Benchmark for C4H4CuN4O6 (Pmna)

Volume. Calculations give 10.24 Å³/atom with r2SCAN+rVV10. Experiment gives 10.50 Å³/atom (100 K, diffraction).